Computed values

- TaMoC2 (P-6m2), 2 + 2 superlattice: DFT-r2SCAN density 11.42 g/cm³, mean distance to the nearest neighbour 2.211 Å, lattice constant a 2.977 Å, lattice constant c 11.40 Å, mean distance from Mo to its 6 nearest neighbours 2.203 Å, mean distance from Ta to its 6 nearest neighbours 2.264 Å
- HfTiGe2O8 (P2/c), 2 + 2 superlattice: DFT-r2SCAN density 7.004 g/cm³, mean distance to the nearest neighbour 1.822 Å, lattice constant a 4.780 Å, lattice constant b 10.38 Å, lattice constant c 4.776 Å, β of the conventional cell 90.02 °
- PdAg2Au2 (Pmmn), 2 + 2 superlattice: DFT-r2SCAN density 14.13 g/cm³, mean distance to the nearest neighbour 2.814 Å, lattice constant a 2.900 Å, lattice constant b 14.24 Å, lattice constant c 8.146 Å, mean distance from Au to its 12 nearest neighbours 2.884 Å
- Hf4Ir3Rh3 (Cmmm), 1 + 1 superlattice: DFT-r2SCAN density 15.90 g/cm³, mean distance to the nearest neighbour 2.699 Å, lattice constant a 4.664 Å, lattice constant b 15.34 Å, lattice constant c 4.670 Å, mean distance from Rh to its 14 nearest neighbours 2.982 Å
- ordered Hf0.5Ti0.5S2 (P-3m1), 1 + 1 superlattice: r2SCAN+D3(BJ) density 4.727 g/cm³, mean distance to the nearest neighbour 2.482 Å, lattice constant a 3.528 Å, lattice constant c 11.56 Å, mean distance from Hf to its 6 nearest neighbours 2.518 Å, mean distance from Ti to its 6 nearest neighbours 2.446 Å
- W2CoIr (Pmma), 2 + 2 superlattice: DFT-r2SCAN density 18.35 g/cm³, mean distance to the nearest neighbour 2.630 Å, lattice constant a 4.394 Å, lattice constant b 10.79 Å, lattice constant c 4.726 Å, mean distance from Ir to its 12 nearest neighbours 2.733 Å
- FeCo3Ga2 (Cmmm): DFT-PBEsol density 8.987 g/cm³, mean distance to the nearest neighbour 2.437 Å, lattice constant a 3.983 Å, lattice constant b 11.95 Å, lattice constant c 2.889 Å, mean distance from Fe to its 14 nearest neighbours 2.611 Å
- CoNiFeCu (Pmm2), 1 + 1 superlattice: DFT-PBEsol density 9.112 g/cm³, mean distance to the nearest neighbour 2.446 Å, lattice constant a 2.457 Å, lattice constant b 8.041 Å, lattice constant c 4.373 Å, mean distance from Cu to its 12 nearest neighbours 2.482 Å
- Ac2H2ClFI2 (R3m), 2 + 2 superlattice: r2SCAN+D3(BJ) density 6.170 g/cm³, mean distance to the nearest neighbour 2.765 Å, lattice constant a 4.265 Å, lattice constant c 78.34 Å, mean distance from Cl to its 6 nearest neighbours 2.998 Å, mean distance from F to its 6 nearest neighbours 2.634 Å
- Ti3Au (P4/mmm): DFT-r2SCAN density 8.299 g/cm³, mean distance to the nearest neighbour 2.855 Å, lattice constant a 2.962 Å, lattice constant c 7.766 Å, mean distance from Ti to its 12 nearest neighbours 2.892 Å
- ordered NbAl0.5Ga0.5 (I-4m2), 1 + 1 superlattice: DFT-r2SCAN density 7.041 g/cm³, mean distance to the nearest neighbour 2.537 Å, lattice constant a 3.657 Å, lattice constant c 19.93 Å, mean distance from Ga to its 9 nearest neighbours 2.688 Å, mean distance from Al to its 9 nearest neighbours 2.688 Å
- PrNi2In (Pmma): DFT-PBEsol density 8.716 g/cm³, mean distance to the nearest neighbour 2.562 Å, lattice constant a 5.104 Å, lattice constant b 4.009 Å, lattice constant c 6.949 Å, mean distance from Pr to its 13 nearest neighbours 3.081 Å [experiment: a = 5.214, b = 4.107, c = 7.127 Å (single crystal, 295 K, single-crystal X-ray diffraction, on the paper's own axes)]